First-principles data

Calculations on Na2ZnSn2S6 (Fdd2) (on the r2SCAN+rVV10 structure) with an optimally tuned hybrid with spin-orbit coupling yield a calculated lowest direct bandgap of 3.59 eV. When Na2ZnSn2S6 (Fdd2) is measured, the band gap is 2.71 eV (orthorhombic). With PBE0, we obtain for CaFe2O4-type strontium indium oxide a calculated lowest direct bandgap of 4.28 eV. Experiment gives it a band gap of 3.6 eV (tunnel structure). Calculations on 1:2 ordered perovskite barium magnesium tantalum oxide with DFT (r2SCAN) yield a mean atomic volume of 14 Å^3/atom. In experiments on it, the volume is 13.65 Å³/atom (diffraction). Calculations on hexagonal Ce7Ni3 (P6_3mc) with revPBE yield a Ce spin moment of 0.29 μB. Calculations on double perovskite strontium yttrium niobate with r2SCANh yield a static ε_r of 30. Measurements on Sr2YNbO6 (P21/c) find a static permittivity of 32 (ceramic, microwave frequency). Calculations on TlTiO(PO4) (Pna21) with PBE0 yield a mean atomic volume of 14 Å^3/atom. As measured, it has a volume of 13.72 Å³/atom (293 K, diffraction). Calculations on γ-copper monoiodide with DFT-PBEsol yield a mean atomic volume of 26 Å^3/atom. When CuI (F-43m) is measured, the volume is 27.74 Å³/atom (diffraction). Calculations on Ba3V2O8 (R-3m) with vdW-DF-cx yield an enthalpy of formation of -3.0 eV per atom. Calculations on iron pyrite (ferrous disulfide) with PBE+D3 yield an electronic part of the relative permittivity (ε_el) of 19.9. Measurements on it find an electronic permittivity of 19.8 (298 K). Calculations on antifluorite dilithium telluride (at the r²SCAN equilibrium geometry) with diffusion Monte Carlo yield a cohesive energy of 3.11 eV per atom. When it is measured, the cohesive energy is 2.97 eV per atom (heats of formation). Calculations on CdCl2-type nickelous iodide (R-3m) with optB88-vdW yield a unit cell dimension a of 3.956 Å and a length of lattice vector c of 19.306 Å. In the lab, it shows a = 3.892 Å (CdCl2 type). With HSE06+D3, we obtain for orthorhombic ZrGeTe4 (Cmc2_1) a calculated band gap E_g of 0.6 eV. Experimentally, ZrGeTe4 (Cmc21) has a band gap of 0.5 eV (photoresponse onset).